First-principles data

Calculations on Ag<sub>2</sub>Te<sub>2</sub>Se (space group C2/m) (+2.4% shear strain between [100] and [010]) with HSE06 yield a lowest optical phonon at the zone centre (negative if imaginary) of 37.37 cm⁻¹.
With OFR2, we obtain for TaNb<sub>2</sub>W<sub>3</sub> (space group P4/mmm) a density of states within about 0.2 eV of the Fermi level of 0.696 states/eV per atom.
With r2SCAN+SOC, we obtain for La<sub>2</sub>Y<sub>2</sub>PSbBi<sub>2</sub> (space group P2/m) a volume of 31 Å³/atom.
With PBEsol, we obtain for NaScPb<sub>2</sub>O<sub>6</sub> (space group R3) (+1% biaxial strain in the (10-10) plane, other dimensions held) (remark: doubtful) a mean electronic relative permittivity of 6.536 and a long-wavelength refractive index (mean over directions) of 2.557.
Calculations on CaLa<sub>2</sub>SnO<sub>6</sub> (space group R3) (on the lattice of PbLa2SnO6) with HISS+SOC yield a calculated band gap of 5.6 eV.
With r2SCAN, we obtain for Zn<sub>7</sub>S<sub>4</sub>Te<sub>3</sub> (space group R3m) a mean electron mass of 0.16 m_e.
With LDA, we obtain for ZrNi<sub>2</sub>Cu (space group P4/mmm) a density of states within about 0.2 eV of the Fermi level of 0.359 states/eV per atom and a mean Fermi velocity of 4.596 10⁵ m/s.
With r2SCAN, we obtain for TaSbO<sub>5</sub> (space group P4/n) a volume of 13 Å³/atom.
With HSE06, we obtain for K<sub>2</sub>ScCl<sub>5</sub> (space group P4/mmm) a calculated band gap of 4.8 eV.
With r2SCAN, we obtain for Pd<sub>2</sub>InF<sub>8</sub> (space group C2/m) (-0.5% uniaxial strain along [010]) (remark: without LO-TO splitting) a top optical phonon of 601 cm-1.
Calculations on Mg<sub>2</sub>YSi<sub>2</sub> (space group P4/mmm) (+1.6% biaxial strain in the (001) plane) with PBEsol (remark: without LO-TO splitting) yield a top optical phonon of 479 cm-1.
With r2SCAN+D3(BJ), we obtain for Ti3SSe3Te2 (space group P3m1) (remark: without LO-TO splitting) a top optical phonon of 343 cm-1.
Calculations on CuNbGe (space group I4/mmm) with PET-OMat-S (machine-learned potential) yield an energy of formation of -0.3 eV/atom.
With GFN1-xTB (tight binding), we obtain for NiAs-type AlAs (space group P63/mmc) (-2.4% biaxial strain in the (0001) plane) (remark: doubtful: it relaxed to a cell whose proportions differ from the given one's by over 8%; without LO-TO splitting) a top optical phonon of 295 cm-1. Measurements on unstrained AlAs (zinc blende, F-43m) find a highest zone-centre phonon of 363 cm⁻¹ (Raman).
Calculations on Rb<sub>3</sub>O<sub>4</sub>F (space group I4/mmm) with r2SCAN yield a lowest optical phonon at the zone centre (negative if imaginary) of 30.26 cm⁻¹.
Calculations on MgTiIrAl (space group F-43m) with r2SCAN yield a bulk modulus of 162 GPa.
With HISS, we obtain for Zn6HfO8 (space group Fm-3m) an elastic constant C44 of 89.48 GPa, a Poisson's ratio (Hill average) of 0.326, a longitudinal speed of sound in a polycrystal of 5.840 km/s, a transverse speed of sound in a polycrystal of 2.965 km/s and an elastic Debye temperature of 450.2 K.
With r2SCAN, we obtain for NaAuBaSe<sub>2</sub> (space group P2/c) a mean distance from Se to its nearest neighbour of 2.428 Å.
Calculations on wurtzite magnesium telluride with r2SCAN yield a calculated smallest direct gap of 3.163 eV. When MgTe (P63mc) is measured, the band gap is 3.49 eV (β, wurtzite, direct).
Calculations on Fe6SnSi (space group P4/mmm) with SOGGA11 yield a volume of 13 Å³/atom.
Calculations on CaYSbS (space group R3m) with PET-OMAD-S (machine-learned potential) yield a shear modulus (Hill average) of 34.72 GPa, a Young's modulus (Hill average) of 86.43 GPa, an elastic constant C11 of 95.77 GPa, an elastic constant C12 of 30.61 GPa, an elastic constant C13 of 40.54 GPa and an elastic constant C33 of 93.55 GPa.
With r2SCAN, we obtain for TaNbMo<sub>8</sub> (space group Cmmm) (+1% biaxial strain in the (001) plane) a longest distance from Nb to its first shell of neighbours of 2.817 Å and a strain normal to the (001) plane of -0.992 %.
Calculations on InGa<sub>3</sub>N<sub>4</sub> (space group R3m) with r2SCAN yield an energy of formation of -0.4 eV/atom.
With HSE12+SOC, we obtain for Bi<sub>2</sub>OS<sub>2</sub> (space group P4/nmm) (+6.75% shear strain between [001] and [100]) a calculated band gap of 0.7 eV. Experimentally, Bi2OS2 (P4/nmm) has an optical gap of 0.99 eV (from a Tauc plot that assumes a direct transition, at an unstated temperature, by diffuse reflectance, on a powder).